Simulation summary

| compound | space group | case | functional | remark | result | observed |
|---|---|---|---|---|---|---|
| In2Mg | I4/mmm, No. 139 | neutral In vacancy (VIn), supercell size: 27 atoms | PBEsol | - | density of states within about 0.4 eV of the Fermi energy 0.427 states/eV per atom | - |
| AgNCO | Cmcm | Si substituting for O, 12.5% Si | r²SCAN+rVV10 | - | theoretical largest energy gap near the Fermi level 0.757 eV; theoretical energy of the lowest unoccupied state relative to the highest occupied state 0.287 eV | undoped AgNCO (Cmcm): optical gap 4.0 eV (optical) |
| Mo2Ta2W3 | R-3m, No. 166 | (10-11)-oriented surface, 11.4 Å slab | HSE06 | - | theoretical band-gap energy 0.00 eV | - |
| NiCu4 | I4/m | (110) surface, 4.0 Å film | LDA | doubtful | density of states within about 0.2 eV of the Fermi energy 0.570 states/eV per atom | - |
| Ni3Sn-type Pt3U | - | (0001)-oriented surface, 7.4 Å slab | HSE06 | doubtful | work function 4.52 eV | - |
| Ca2NbN3 | Cmc21 | - | MACE-MPA-0 (machine-learned potential) | - | incompressibility 88 GPa | - |
| half-Heusler MgPdSb | - | Sn replacing Sb (SnSb), Sn doping level: 7.69% | HSE06 | - | density of states within about 0.4 eV of the Fermi energy 0.333 states/eV per atom | - |
| Nb3VTe8 | R-3m | sheet, 2 layers | r²SCAN+D3(BJ) | not the ground state | density of states within about 0.2 eV of the Fermi energy 0.329 states/eV per atom; spin polarization around the Fermi energy 14.93 %; maximum spin magnetic moment on a single atom 2.010 μB | - |